First-principles data

YZnGe in P63/mmc, In_Zn center, 25% In by AM05 => electronic DOS in a window of about ±0.4 eV centered on the Fermi energy 0.322 states/eV per atom
ordered ZnSe0.4Te0.6 (100) in Imm2, 6.3 Å film by HSE12+SOC (remark: doubtful: it includes the strain energy of another functional's geometry) => surface formation energy 0.32 J/m^2
Pt2Ni3 (101) in I4/mmm, 7.9 Å film by DFT-HSE06 => computed E_gap 0.00 eV
Mo2Ru2CN in Pm, neutral V_Ru center (next to 1 C and 2 N), 36-atom cell by r²SCAN-L => electronic DOS in a window of about ±0.4 eV centered on the Fermi energy 0.634 states/eV per atom
gallium tantalate (GaTaO4) in Pna21 by TM (remark: doubtful: it includes the strain energy of another functional's geometry) => E_f -2.48 eV atom⁻¹
Mo2IrCo (110) in P4/mmm, 3.8 Å film by DFT-HSE06 (remark: doubtful: it includes the strain energy of another functional's geometry) => surface formation energy 3.14 J/m^2
BiAlO3 (001) in Pcca, 4.9 Å film by WC => electron affinity (EA) 2.53 eV
ZrMoGe in Pnma, (100) surface, 3.5 Å film by DFT-PBEsol => surface formation energy 2.59 J/m^2
HfVAu4 (101) in P4/mmm, 9.6 Å film by DFT-PBEsol => WF 4.95 eV
Hf5Si3 in P-31m, La_Hf center (15-fold site), 1 in 30 by DFT-r2SCAN => energy of substitution 1.54 eV
Mg2Ag2In in P4/mbm, Sn_In center, 1 in 6 by DFT-PBEsol => energy of substitution 0.03 eV
Th2Pd2In (100) in P4/mbm, 15.6 Å film by DFT-r2SCAN => WF 3.16 eV
Cu3Nb2O8 in P-1 by DFT-r2SCAN (remark: not the ground state) => electronic DOS in a window of about ±0.4 eV centered on the Fermi energy 0.045 states/eV per atom, spin polarization around the Fermi energy -26.90 %, largest atomic spin magnetic moment 0.675 μ_B; vs experiment: ordered moment = 0.89 μB (for Cu, the larger of two copper sites' moments, at 1.6 K, by neutron diffraction, on a powder)
TaIr (100) in Pmma, 6.9 Å film by DFT-PBEsol => WF 4.83 eV
BaCuBSe3 (001) in C2/m, 7.1 Å film by DFT-HSE06 => surface formation energy 0.11 J/m^2
AgPt3AlGa in Pmc21 by SevenNet-l3i5 (machine-learned potential) => E_f -0.56 eV atom⁻¹
Hf5C3Si2 in C2/m by DFT-PBEsol => electronic DOS in a window of about ±0.4 eV centered on the Fermi energy 0.282 states/eV per atom
kawazulite (Bi2Te2Se), Hf_Bi center, 1 in 14 by HSE06+D3(BJ) (remark: doubtful: the k-mesh, or the interpolation on it, may be too coarse) => computed width of the largest electronic gap close to E_F 0.947 eV; vs experiment: undoped Bi2Te2Se (kawazulite, rhombohedral tetradymite-type, R-3m): band gap = 0.3 eV (single crystal, 295 K, infrared reflectance with Kramers-Kronig analysis)
ordered In0.5Ga0.5VO4 in P2 by DFT-HSE06 => energy of mixing ΔE_mix (reference states: InVO4 and GaVO4, both in space group P2/c) 14.34 meV atom⁻¹
α-MoB2 in P6/mmm, Sb substituting for Mo, 1 in 18 by PET-MAD-S 1.6 (machine-learned potential) => energy of substitution 5.67 eV
CuMnSeTe in Cm, neutral Se_Te center, 32-atom cell by DFT-PBEsol => electronic DOS in a window of about ±0.4 eV centered on the Fermi energy 0.525 states/eV per atom, spin polarization around the Fermi energy -0.94 %, net μ_spin per cell 0.444 μ_B, largest atomic spin magnetic moment 3.955 μ_B
Pt4Ni5 in C2/m by DFT-r2SCAN => E_f -0.09 eV atom⁻¹
TiNb5W2Co4 in I4/mmm by r²SCAN+rVV10 (remark: doubtful: it includes the strain energy of another functional's geometry) => energy of mixing ΔE_mix (reference states: Ti3WCo2 and Nb3WCo2, both in space group P4/mmm) -11.53 meV atom⁻¹
PtPdSi2 in Pmc21 by DFT-r2SCAN => lattice parameter a 3.543 Å, b lattice parameter 6.047 Å, c-axis lattice parameter 5.584 Å, ρ_calc 9.931 g cm⁻³, mean nearest-neighbour (NN) spacing 2.428 Å, shortest interatomic distance d_min 2.408 Å
VWIr2 in P4/mmm, neutral Ir_V center, 32-atom cell by DFT-PBEsol => electronic DOS in a window of about ±0.4 eV centered on the Fermi energy 0.722 states/eV per atom
CuIn2AsTe2 (100) in I-4m2, 6.5 Å film by DFT-r2SCAN => computed E_gap 0.00 eV
ordered In0.5Ga0.5P in Cm by DFT-r2SCAN => lattice parameter a 17.56 Å, b lattice parameter 4.006 Å, c-axis lattice parameter 8.025 Å, ρ_calc 4.468 g cm⁻³, mean nearest-neighbour (NN) spacing 2.425 Å, angle β between the conventional lattice vectors a and c 103.2 deg
silver aluminate (AgAlO2) in P63/mmc, (10-10) slab, 12.5 Å film by AM05 => computed E_gap 1.23 eV; vs experiment: bulk AgAlO2 (Pna21): band gap = 2.8 eV (powder)
BeCd3Zn2Te6 in P1, Mn substituting for Zn (site 1 of 2), 1 in 4 by DFT-r2SCAN => lattice parameter a 4.397 Å, b lattice parameter 7.291 Å, c-axis lattice parameter 11.77 Å, mean dopant–neighbour distance over the 4 closest atoms 2.728 Å, volume change per atom 0.889 %
CsLaSTe (11-20) in R3m, 6.7 Å film by DFT-HSE06 => ionisation energy 4.28 eV
Ir5Ge7 in I4mm, neutral Ir_Ge center (5-fold site), 36-atom cell, Ge-rich by DFT-HSE06 (remark: doubtful: it includes the strain energy of another functional's geometry) => E_form 4.22 eV
Pt2AuAg8 in C2/m, (001) surface, 12.2 Å film by optB88-vdW (remark: doubtful: it includes the strain energy of another functional's geometry) => surface formation energy 1.48 J/m^2